First-principles data

crystal	symmetry	case	functional	remark	result	experiment
Sr2OI2	Ibam	+2% biaxial strain in the (100) plane	r²SCAN+D4	without LO-TO splitting	highest zone-center phonon frequency 442 cm-1	-
InGeGaTe$_3$	P3m1, #156	-	SevenNet-0 (machine-learned potential)	-	formation energy -0.21 eV/atom	-
Cu2ZnGeSe4	I-4	-	r2SCAN	-	mean electron effective mass 0.06 m_e	-
BaYAgTe3	Cmcm	-	PET-OMAD-S (machine-learned potential)	-	volume 31.1 Å³/atom	volume = 31.42 Å³/atom (diffraction)